Calculated properties

crystal & space group & case & method & remark & volume per atom [Å^3/atom] & measured \\
\hline
Cu₂VSeS₃ & Cm & - & r²SCAN+D3(BJ) & - & 21 & - \\
Ag4Al5 & P-1 & - & EAM (force field) & - & 17 & - \\
Ge₂N₂O & Cmc2₁ & ε_[100] = -0.75%, uniaxial & PET-MAD-S 1.6 (machine-learned potential) & - & 14 & unstrained Ge2N2O (Cmc21): volume 13.68 Å³/atom (diffraction) \\
PbSnTeSe & Pmm2 & - & PET-OMAD-S (machine-learned potential) & - & 30 & - \\
KTlAu₂I₄ & I222 & biaxially strained by -2.4% in the (010) plane & PET-MAD-S 1.6 (machine-learned potential) & - & 38 & - \\
D022 VNi3 & I4/mmm & - & DFT (LDA) & - & 10 & volume 11.31 Å³/atom (diffraction) \\
Fe5Ge & P4/mmm & - & DFT (PBEsol) & doubtful: it relaxed to a cell whose proportions differ from the given one's by over 8% & 11 & - \\
Zr2PtS6 & P-31m & - & DFT (LDA) & - & 20 & - \\